DFT results

crystal	symmetry	system	experiment	theory	remark	result
CaSrSn2O6	Fm-3m	-	-	RPBE	doubtful: it includes the strain energy of another functional's geometry	total-energy difference E − E_P4/mmm 1.23 meV atom⁻¹
titanium monosulphide	R-3m, rhombohedral	-	volume 14.86 Å³/atom (diffraction)	PET-OMat-S (machine-learned potential)	-	volume 15.3 Å³ per atom
copper monoxide	P6_3mc, hexagonal	-	-	WC	-	average DOS within approximately ±0.2 eV of the Fermi level 1.166 states/eV per atom; Fermi-surface average of v_F 2.199 10⁵ m/s
SnZrGe2Si2N8	Pm, monoclinic	(010) in-plane biaxial strain of +3%, no out-of-plane cell relaxation	-	PBE	-	mean distance to the closest neighbouring atom 1.862 Å; minimum distance from Sn to its nearest neighbors 2.021 Å; maximum distance from Sn to its first-shell neighbors 2.094 Å